First-principles data

When zinc blende GaAs(110) (10.0 Å thin film) is calculated with SCAN, the electron affinity is 4.13 eV. Measurements on it find an electron affinity of 4.07 eV (single crystal, (110) face, photoelectric threshold minus gap). We ran r2SCAN on MnCoPd2(110) in Pmmm (4.4 Å thin film) and found that its density of states within about 0.2 eV of the Fermi level is 0.526 states/eV per atom, its spin polarisation near the Fermi level is -36.42 % and its largest spin moment on one atom is 4.217 μB. When ordered Sc0.6Al0.4N in Immm is calculated with PBE, the lattice constant a is 3.055 Å, the lattice constant b is 4.427 Å, the lattice constant c is 15.27 Å, the density is 4.162 g/cm³, the mean distance to the nearest neighbour is 2.121 Å and the mean distance from Al to its 6 nearest neighbours is 2.123 Å. We ran PBE+D3 on rutile-type SiO2(100) (12.7 Å thin film) and found that its calculated band gap is 4.61 eV. When bulk SiO2 (P42/mnm) is measured, the optical gap is 8.75 eV (single crystal, 290 K, optical absorption threshold). When a neutral V_{Y} center (site 2 of 2) in Y4AsO4Cl in P2/m (supercell size: 30 atoms, reference: pure elements) is calculated with MACE-MPA-0 (machine-learned potential), the defect formation energy is 5.15 eV. We ran rev-vdW-DF2 on Nb2CP MAX phase(11-20) (8.2 Å thin film) and found that its density of states within about 0.2 eV of the Fermi level is 0.628 states/eV per atom. When PdNiZn2(110) in Pmmm (8.6 Å thin film) is calculated with r2SCAN, the work function is 4.73 eV. We ran revPBE+D3(BJ) on ordered GaP0.5As0.5 in Pmn21 and found that its energy of formation is -0.30 eV/atom. When Sc8InGaAl2N12 in P-1 is calculated with PBE0, the calculated band gap is 2.54 eV. We ran PBEsol on a neutral V_{Ba} center in Ba-122 (BaFe2As2) (25-atom supercell) (remark: doubtful) and found that its density of states within about 0.4 eV of the Fermi level is 0.876 states/eV per atom. When a two-dimensional crystal of bulk Janus 3R-MoSSe (3-layer) is calculated with HSEsol, the calculated smallest direct gap is 1.186 eV. When AgAl6(100) in C2/m (13.0 Å thin film) is calculated with PBE, the work function is 4.30 eV. When Pt3PdSi4 in Pm is calculated with vdW-DF, the density of states within about 0.4 eV of the Fermi level is 0.255 states/eV per atom. When a neutral Li_{i} center in Sc3InO6 in R3 (40-atom supercell) is calculated with BLYP, the calculated widest gap near the Fermi level is 3.116 eV and the calculated gap between filled and empty levels is 0.000 eV. We ran PBEsol on a neutral O vacancy (4-fold site) in post-perovskite MgGeO3 in Cmcm (30-atom cell) and found that its mean outward shift of the defect site's first shell of neighbours is 0.001 Å and its largest shift of a host atom is 0.348 Å. We ran AM05 on δ′-Ti2N(100) in I41/amd (4.1 Å thin film) and found that its calculated band gap is 0.00 eV. We ran PBE on PdNiGeSi(010) in Pmn21 (17.2 Å thin film) and found that its work function is 4.70 eV. We ran LDA on a neutral Se_{Te} center (site 2 of 2) in Mo2SSeTe2 in P3m1 (supercell size: 24 atoms, reference: pure elements) (remark: doubtful: it includes the strain energy of another functional's geometry) and found that its defect formation energy is -0.78 eV. When a two-dimensional crystal of ordered InTe0.25S0.75 is calculated with HSE06 (remark: doubtful), the electron affinity is 3.52 eV. We ran r2SCAN on ordered Hf0.25Zr0.75O2(010) in Immm (6.9 Å thin film) and found that its surface energy is 0.90 J/m2. When perovskite LaRhO3(001) (5.4 Å thin film) is calculated with PBEsol, the mean distance to the nearest neighbour is 2.063 Å, the distance between the film's outermost nuclei is 4.486 Å and the shortest distance between two atoms is 1.989 Å. When HfPtGe2(100) in Pmn21 (7.6 Å thin film) is calculated with PET-OMAD-S (machine-learned potential), the surface energy is 1.45 J/m2. We ran PBE+D3(BJ) on a neutral V_{Se} center in InGaSSe in P-6m2 (32-atom supercell) and found that its mean outward shift of the defect site's first shell of neighbours is -0.269 Å and its largest shift of a host atom is 0.277 Å. We ran HSE06@PBE on Ca3BN3(110) in P4/mmm (5.0 Å thin film) and found that its electron affinity is 1.76 eV.